formula	space group	system	observed	method	remark	highest optical phonon frequency at Γ [cm-1]
RuPt$_5$	C2/m, monoclinic	-	-	PET-MAD-S 1.6 (machine-learned potential)	without LO-TO splitting	198
HfCoNiSi2	I-4m2	-	-	GAM	without LO-TO splitting	582
tellurantimony (antimony telluride)	-	strained +3.6% in shear between [11$\bar{2}$0] and [0001]	unstrained Sb2Te3 (rhombohedral, R-3m): highest zone-centre phonon 165 cm⁻¹ (Raman spectroscopy)	r2SCAN+D3(BJ)	without LO-TO splitting	174
Li2Cu2TiS4	I-42m	-	-	r²SCAN	without LO-TO splitting	455
PbZnTe$_2$	P$\bar{4}$m2, tetragonal	keeping the HgZnTe$_2$ lattice	-	r²SCAN	without LO-TO splitting	221
Cu₂InMnSe₄ (copper indium manganese selenide)	I-42m	-	-	PET-OMat-S (machine-learned potential)	without LO-TO splitting	240
LiCd$_2$GaS$_4$	I$\bar{4}$2m, tetragonal	-1.5% (001) biaxial strain	-	HSE03	without LO-TO splitting	343
ordered Ga$_{0.5}$Al$_{0.5}$P	R3m, rhombohedral	-0.75% (0001) biaxial strain	-	GFN1-xTB (tight binding)	without LO-TO splitting	381
ScNbO4	C2/m	-	-	r2SCAN+D3(BJ)-ATM	without LO-TO splitting	869
monoclinic yttrium oxide	C2/m, monoclinic	under uniaxial strain of +1.5% in the [100] direction	unstrained Y2O3 (Ia-3): highest zone-centre phonon 592 cm⁻¹ (powder, Raman)	HSE	without LO-TO splitting	613
V$_2$Ru$_3$In	P4/mmm, tetragonal	-	-	PET-MAD-S 1.6 (machine-learned potential)	without LO-TO splitting	324
Tl$_2$SnZn$_2$Te$_4$	C2/m, monoclinic	-	-	PET-OMAD-S (machine-learned potential)	without LO-TO splitting	181
TiMo$_3$S$_6$Te$_2$	P3m1, trigonal	+3% (0001) biaxial strain	-	rVV10	without LO-TO splitting	392
cadmium silicon phosphide	I$\bar{4}$2d, tetragonal	-	-	r²SCAN	without LO-TO splitting	477
NaAg$_2$Cl$_3$	I4/mmm, tetragonal	-	-	GGA-PBEsol	without LO-TO splitting	198
Mg$_6$Ir$_2$Cu	P$\bar{3}$m1, trigonal	-	-	PET-OMAD-S (machine-learned potential)	without LO-TO splitting	343